Calculated properties

Crystal	Space group	Case	Method	Theoretical band gap [eV]	lab value
Ba2Rh(11-20) surface	No. 164	8.8 Å film	HSE06	0.0	-
SrRuO3	No. 74	-	LDA	0.0	SrRuO3 (Pnma): band gap 0 eV (a metal, no gap)
AgAl3(100) surface	No. 59	8.7 Å film	r2SCAN	0.0	-
SrCuGaN	No. 129	-	HSE06	0.0	-
GaAl3As2Sb2	P3m1	-	LAK	0.4	-
NbNi8	-	(100) film, about 11 Å thick ({110} on the underlying cubic axes)	LDA	0.0	-
IrNiO4	-	(010) surface slab, about 12 Å thick ({110} on the underlying tetragonal axes), with S for the outermost O	PBEsol	0.0	-
Pt3TeSe5	No. 8	-	rev-vdW-DF2	0.0	-
MnCo5Ga2(100) surface	No. 139	10.0 Å film	HSE06	0.0	-
NiAs-type BaO(11-20) surface	-	11.2 Å film	PBEsol	1.3	bulk BaO (Fm-3m): band gap 3.8 eV
BaMoFeP2(100) surface	No. 119	7.7 Å film	mTASK	0.0	-
AcCuTeO6(11-20) surface	No. 149	7.8 Å film	HSE06	0.0	-